2H-Se2W / HSE06@PBE / calculated widest gap near the Fermi level 1.310 eV / calculated gap between filled and empty levels 1.310 eV [lab value: band gap 1.3 eV (2H, time-resolved ARPES)]
GaIn3SSe3, 2D slab / r²SCAN+rVV10 / calculated widest gap near the Fermi level 2.131 eV / calculated gap between filled and empty levels 2.131 eV
w-BN (space group P63mc) / HSE06@PBE / calculated widest gap near the Fermi level 6.573 eV / calculated gap between filled and empty levels 6.573 eV [lab value: BN (hexagonal, P63/mmc): band gap 6.4 eV (approximate)]
Ge2O8SiSn (space group Cmm2), neutral O vacancy (V_O) (next to 2 Ge and 1 Sn), 24-atom cell / DFT (LDA) / calculated widest gap near the Fermi level 1.517 eV / calculated gap between filled and empty levels 1.517 eV
Pb2SnS2Te (space group P3m1) / hybrid DFT (HSE06) / calculated widest gap near the Fermi level 0.673 eV / calculated gap between filled and empty levels 0.673 eV
AlAs (space group I-4m2), Se on the As site (Se_As), under -1% of biaxial strain in the (001) plane, 1 in 27 / DFT-PBEsol / calculated widest gap near the Fermi level 1.255 eV / calculated gap between filled and empty levels 0.000 eV [lab value: undoped AlAs (F-43m): band gap 2.16 eV (298 K)]
HgS2Zn (space group P63mc) / DFT (r2SCAN) / calculated widest gap near the Fermi level 0.814 eV / calculated gap between filled and empty levels 0.814 eV
CuLi2O2 (space group Immm), neutral Li-on-Cu antisite (Li_Cu), 25-atom cell / DFT-PBE / calculated widest gap near the Fermi level 1.201 eV / calculated gap between filled and empty levels 0.000 eV
CuPt-ordered AlAs2Ga, P on the As site (P_As) (next to 3 Al and 1 Ga), 1 in 14 / HSE06@PBE / calculated widest gap near the Fermi level 2.010 eV / calculated gap between filled and empty levels 2.010 eV
K3GaO3 (space group C2/m), Rb-on-K substitution (6-fold site), 1 in 12 / DFT (r2SCAN) / calculated widest gap near the Fermi level 3.350 eV / calculated gap between filled and empty levels 3.350 eV
Al2S3 (space group Cc), neutral S vacancy (V_S) (site 1 of 3), 30-atom cell / DFT-PBE / calculated widest gap near the Fermi level 2.667 eV / calculated gap between filled and empty levels 2.667 eV [lab value: undoped Al2S3 (wurtzite): band gap 4.1 eV (298 K)]
stishovite (SiO2) (space group P42/mnm) / PBE+D4 / calculated widest gap near the Fermi level 5.145 eV / calculated gap between filled and empty levels 5.145 eV [lab value: optical gap 8.75 eV (single crystal, 290 K, optical absorption threshold)]
Cs2NiO2 (space group I4/mmm) / DFT (LDA) / calculated widest gap near the Fermi level 0.945 eV / calculated gap between filled and empty levels 0.945 eV
Ge5Si4Sn (space group I-4m2), neutral F in an interstitial position (F_i), 30-atom cell / GFN1-xTB (tight binding) / calculated widest gap near the Fermi level 0.257 eV / calculated gap between filled and empty levels 0.000 eV
willemite-II N4Si3 (space group I-43d) / HSE06+D3(BJ) / calculated widest gap near the Fermi level 5.469 eV / calculated gap between filled and empty levels 5.469 eV [lab value: N4Si3 (amorphous): band gap 5.0 eV (298 K)]
WMoS4 (space group P-6m2), Cl substituting for S (next to 3 W), 1 in 16 / hybrid DFT (HSE06) / calculated widest gap near the Fermi level 0.800 eV / calculated gap between filled and empty levels 0.000 eV [lab value: undoped WMoS4 (alloy, P63/mmc): band gap 1.4 eV (photoluminescence at ambient conditions)]
CsH4Rb3 (space group Pm-3m), K on the Cs site (K_Cs), 1 in 4 / DFT (LDA) / calculated widest gap near the Fermi level 2.177 eV / calculated gap between filled and empty levels 2.177 eV
Mg3O5Zn2 (space group R-3m), neutral O vacancy (V_O) (next to 3 Mg and 3 Zn), 40-atom cell / DFT (r2SCAN) / calculated widest gap near the Fermi level 1.790 eV / calculated gap between filled and empty levels 1.790 eV
Ga3SeTe2, Sb on the Te site (Sb_Te) (site 4 of 4) in a sheet, 1 in 12 / hybrid DFT (HSE06) / calculated widest gap near the Fermi level 1.883 eV / calculated gap between filled and empty levels 0.419 eV / largest spin moment on one atom 0.196 μB
C5Si4Sn (space group R3m) / PBE0 / calculated widest gap near the Fermi level 2.322 eV / calculated gap between filled and empty levels 2.322 eV
HfZrO4 (space group I41/a), N substituting for O, 6.25% N / DFT-PBE (remark: doubtful) / calculated widest gap near the Fermi level 1.951 eV
GeMg2N4Si (space group Pc), neutral Mg vacancy (V_Mg) (site 1 of 2), 32-atom cell / HSE03 / calculated widest gap near the Fermi level 3.285 eV / calculated gap between filled and empty levels 0.061 eV / net spin moment of the cell 2 μB / largest spin moment on one atom 0.456 μB
GeO2 (space group Cmmm), under +0.75% of biaxial strain in the (110) plane / DFT-PBEsol / calculated widest gap near the Fermi level 0.945 eV / calculated gap between filled and empty levels 0.945 eV [lab value: unstrained GeO2 (rutile, P42/mnm): band gap 4.6 eV]
Se2Si (space group C2/c), Br on the Se site (Br_Se), 1 in 24 / PBEsol+D3 (remark: doubtful: the moment doesn't fit the electron count, so bands are partly filled on this k-mesh) / calculated widest gap near the Fermi level 1.161 eV / calculated gap between filled and empty levels 0.000 eV [lab value: undoped Se2Si (phase not stated): band gap 2.4 eV]